| Formula | Symmetry | Case | expt. | Method | Remark | Result |
|---|---|---|---|---|---|---|
| ordered Si1.5Ge0.5N2O | P1 | - | - | GGA-PBEsol | doubtful: it includes the strain energy of another functional's geometry | enthalpy of formation -1.47 eV/atom |
| tetragonal thallium indium diselenide | I4/mcm | - | band gap 1.22 eV (single crystal, 300 K, indirect) | GW (G₀W₀@PBEsol) | - | calculated bandgap 1.09 eV |
| KRbLa2Sn4O12 | I4/mmm | - | - | vdW-DF | doubtful | directional harmonic mean hole mass ⟨1/m_h*⟩⁻¹ 1.944 m_e |
| VRuO4 | Cmmm | - | - | GGA-PBE | - | volume 10.2 Å³/atom |
| Ga6P5N | P31m | - | - | GGA-PBE | - | volume 19.0 Å³/atom |
| TaRuCoAl | P4mm | (110) surface, 4.4 Å film | - | revPBE | - | workfunction 4.53 eV |
| AuIn4 | Ccce | - | - | GGA-PBE | - | cell parameter a 6.415 Å; b-axis lattice constant 12.37 Å; length of lattice vector c 6.531 Å; density 8.412 g/cm^3; mean nearest-neighbor separation 2.897 Å; minimum nearest-neighbour distance 2.897 Å |
| Li3Ag | P6_3/mmc | Cu_Li center, site fraction 1/18 | - | optB88-vdW | doubtful: it includes the strain energy of another functional's geometry | ΔE_sub 0.18 eV |
| ordered AlP0.75As0.25 | Amm2 | neutral V_P center (site 2 of 2), 32 atoms per supercell | - | HSE06@PBE | - | calculated largest E_g near the Fermi energy 1.154 eV; calculated occupied-unoccupied gap 0.491 eV; net μ_spin per cell 1 μB; largest local magnetic moment (spin contribution) 0.074 μB |
| W2MoS5Se | Cm | - | - | r2SCAN+D3(BJ) | doubtful | electron effective mass 0.63 m_e |
| Bi2O2Se (bismuth oxyselenide) | I4/mmm | (101) surface, 11.1 Å thick | Bi2O2Se (I4/mmm): ionisation energy 5.1 eV (n-type, valence band level) | GGA-PBEsol | - | VBM depth below vacuum 4.61 eV |
| ordered W0.5Mo0.5STe | P-6m2 | neutral H_i center, 24 atoms per supercell | - | HSEsol | - | calculated largest E_g near the Fermi energy 0.491 eV; calculated occupied-unoccupied gap 0.000 eV; net μ_spin per cell 1 μB; largest local magnetic moment (spin contribution) 0.262 μB |
| rock-salt lead selenide | Fm-3m | (001) surface, 18.6 Å thick | PbSe (Fm-3m): electron affinity 4.2 eV | GGA-PBE | - | E_vac − E_CBM 3.66 eV |
| Ag2In | R3m | (11-20) surface, 4.5 Å thick | - | LDA | doubtful | density of states N(E) averaged over approximately E_F ± 0.2 eV 0.536 states/eV per atom |
| TaOs2Al | Fm-3m | (110) surface, 4.4 Å thick | - | PET-OMAD-S (machine-learned potential) | - | γ_surf 2.82 J m-2 |
| Ge2N2O | Cmc2_1 | - | volume 13.68 Å³/atom (diffraction) | r²SCAN | - | volume 13.9 Å³/atom |
| α-SnSe | Pnma | sheet, 3 layers | SnSe (orthorhombic (GeS-type, Pnma)): electron affinity 4.03 eV ((100) face, photoemission plus optical absorption) | RPBE+SOC | - | E_vac − E_CBM 3.46 eV |
| ZrPtSi | Pnma | (001) surface, 7.5 Å thick | - | PW91 | doubtful: it includes the strain energy of another functional's geometry | γ_surf 2.17 J m-2 |
| GaAl2N2As | P2_1 | (100) surface, 15.5 Å thick | - | GGA-PBE | - | calculated bandgap 1.60 eV |
| AgCuAl3 | P3m1 | (11-20) surface, 8.4 Å film | - | LDA | doubtful: it includes the strain energy of another functional's geometry | γ_surf 1.08 J m-2 |
| ordered In0.5Ga0.5P0.25As0.75 | Cm | (010) surface, 4.1 Å thick | - | PW91 | - | E_vac − E_CBM 3.50 eV |
| NbSn2S4Se2 | Cm | two-dimensional (2D) nanosheet, 2-layer | - | PBE+D3(BJ) | - | density of states N(E) averaged over approximately E_F ± 0.2 eV 0.222 states/eV per atom |
| FeNiB | - | (010)-oriented slab, film thickness ca. 8 Å, Miller indices {100} referred to the underlying tetragonal lattice | - | GGA-PBE | - | density of states N(E) averaged over approximately E_F ± 0.2 eV 0.783 states/eV per atom; spin polarisation near the Fermi level -49.57 %; largest local magnetic moment (spin contribution) 2.611 μB |
| ordered Sn0.5Si0.5O2 | C222_1 | - | - | vdW-DF2 | doubtful | directional harmonic mean hole mass ⟨1/m_h*⟩⁻¹ 3.567 m_e |
| TiCrCN | R3m | (11-20) surface, 4.4 Å thick | - | GGA-PBEsol | not the ground state | γ_surf 2.89 J m-2 |
| ScInAl2N4 | P3m1 | (11-20) surface, 5.0 Å film | - | GGA-PBEsol | - | VBM depth below vacuum 4.78 eV |
| ordered In0.75Al0.25As0.25Sb0.75 | R3m | neutral As_Al center, 32 atoms per supercell | - | BLYP | - | density of states N(E) averaged over approximately E_F ± 0.4 eV 0.482 states/eV per atom |
| SnSi4C3Ge2 | I-4m2 | (100) surface, 6.9 Å thick | - | PET-OMat-S (machine-learned potential) | - | γ_surf 1.14 J m-2 |
| W3MoSe8 | P-6m2 | neutral Cu interstitial, 36-atom cell | - | PBE+D3(BJ) | - | maximum host-atom displacement Δr_max 0.196 Å |
| BP | P63/mmc | neutral B vacancy, 48-atom cell | - | HSE | - | calculated occupied-unoccupied gap 0.044 eV; net μ_spin per cell 3 μB; largest local magnetic moment (spin contribution) 0.339 μB |
| SnSeS | Imma | - | - | r²SCAN | - | volume 25.5 Å³/atom |
| 3R-tantalum diselenide | R3m | two-dimensional (2D) nanosheet, 1-layer | bulk TaSe2 (R3m): band gap 0 eV (a metal, no gap) | r2SCAN+rVV10 | - | calculated bandgap 0.00 eV |